DFT results

Crystal  Space group  Case  Method  Remark  Result  expt.
Ba2HfSe4  I4/mmm  +0.5% biaxial strain in the (001) plane  HSE06  -  lowest zone-center optical phonon frequency (negative if imaginary) 19.48 cm^-1  -
cadmium monosulfide  No. 186  at 10 GPa  PET-OMAD-S (machine-learned potential)  -  V/N 21.9 A^3/atom  CdS (F-43m) at ambient pressure: volume = 24.81 Å³/atom (diffraction)
BeHg₄Te₅  No. 82  -  r2SCAN  -  ω_max(Γ) of the simulation cell 402.8 cm^-1  -
BaLa₂Mn  No. 160  -  LDA  doubtful: it relaxed to a cell whose proportions differ from the given one's by over 8%  DOS within ~0.2 eV of EF 1.312 states/eV per atom; Fermi-surface average of vF 2.016 10⁵ m/s; largest single-site spin moment (m_max) 0.000 Bohr magnetons  -